{"compound": "Sr3V2O8 (strontium orthovanadate)", "space_group": "R-3m", "observed": "volume 14.10 Å³/atom (diffraction)", "method": "PBE0", "volume [Å³ per atom]": 14.1}
{"compound": "Cd5SeS4", "space_group": "I-4", "method": "r2SCAN+rVV10", "volume [Å³ per atom]": 25.7}